Formula, Symmetry, Method, Remark, Result, expt.
D022 VNi3, I4/mmm, GGA-PBE, -, magnetization M 0.00 Bohr magnetons per atom, -
BaY2ZnO5, Pnma, revPBE, -, high-frequency relative permittivity 4.50, -
hexagonal perovskite Ba5Nb4O15, -, LDA, "of the electrons alone, at long wavelengths", refractive index n 2.28; birefringence 0.132, -
mullite-type BiMn2O5, -, "revPBE, Reuss's bound, as under hydrostatic pressure", -, bulk modulus 109 GPa, bulk modulus 138 GPa (synchrotron powder XRD in diamond anvil cell)
L12 ScPt3, -, GGA-PBE, -, E_f -1.04 eV per atom, formation enthalpy -380 kJ/mol
Fe3Al2Si4, Cmcm, rVV10, -, magnetization M 0.00 Bohr magnetons per atom, -
Cs2AgVS4, Fddd, revPBE, -, mean atomic volume 35.5 Å^3/atom, volume 30.87 Å³/atom (diffraction)
FeSi-type manganese monosilicide, -, LAK, -, Mn spin magnetic moment m_s 2.46 μ_B, "ordered moment 0.4 μB (cubic B20, for Mn, helimagnetic ordered state)"
KAl3(SO4)2(OH)6, R-3m, "optB86b-vdW, Reuss's bound, as under hydrostatic pressure", -, bulk modulus 59 GPa, -
AuCu3-type YbIn3, -, r²SCAN+D4, -, P-wave velocity 3.36 km s⁻¹; v_T 1.98 km s⁻¹; Debye temperature (Θ_D) 226 K, -
scheelite-type barium tungstate, I4_1/a, LDA, -, mean atomic volume 15.7 Å^3/atom, -
half-Heusler ZrCoSb, -, optB88-vdW, -, bulk modulus 137 GPa, bulk modulus 135 GPa